First-principles data

Cs2LiGaBi2 [Ibam, No. 72] was studied in r2SCAN+rVV10, where its computed least direct gap equals 0.64 eV and its computed band gap with spin-orbit coupling equals 0.00 eV.
Within r2SCAN+rVV10, Na6PbI8 [Fm-3m] is found to have a computed least direct gap of 3.76 eV and a computed band gap with spin-orbit coupling of 2.86 eV.
Within hybrid DFT (HSE06), C16H19FO [P2_1, No. 4] is found to have a computed least direct gap of 4.85 eV and a computed band gap with spin-orbit coupling of 4.80 eV.
Within hybrid DFT (HSE06), (NH3OH)2TiF6·2H2O [P2_1/c, No. 14] is found to have a computed least direct gap of 5.87 eV and a computed band gap with spin-orbit coupling of 5.86 eV.
Measurements on Ga1.5Al0.5O3 (alloy, monoclinic beta, C2/m) find a band gap of 5.15 eV (film, XPS energy loss onset). ordered Ga1.5Al0.5O3 [R-3, No. 148] was studied in hybrid DFT (HSE06), where its computed least direct gap equals 5.42 eV and its computed band gap with spin-orbit coupling equals 5.28 eV.
CdMnCr4Se8 [F-43m, No. 216] was studied in hybrid DFT (HSE06), where its computed least direct gap equals 1.76 eV.
When MgO2 (Pa-3) is measured, the optical gap is 4.41 eV (nanostructure, UV-Vis absorption). Within GW (G₀W₀@r2SCAN), cubic MgO2 is found to have a computed least direct gap of 8.29 eV, a quasiparticle weight at valence top of 0.80 and a quasiparticle weight at conduction bottom of 0.82.
CaCoCl4 [Cmcm] was studied in hybrid DFT (HSE06), where its computed least direct gap equals 4.44 eV.
Within hybrid DFT (HSE06), CaLuIO6 [P-31c, No. 163] is found to have a computed least direct gap of 4.66 eV, a computed band gap with spin-orbit coupling of 4.57 eV and a computed least direct gap with spin-orbit coupling of 4.65 eV.
Within hybrid DFT (HSE06), C18H26Cl2N2 [P-1, No. 2] is found to have a computed least direct gap of 3.40 eV and a computed band gap with spin-orbit coupling of 3.36 eV.
Mn7V5O16 [P21/c] was studied in hybrid DFT (HSE06), where its computed least direct gap equals 1.76 eV.
Within hybrid DFT (HSE06), SnP2O7 [P2_1/c, No. 14] is found to have a computed least direct gap of 6.30 eV, a computed band gap with spin-orbit coupling of 6.25 eV and a computed least direct gap with spin-orbit coupling of 6.30 eV.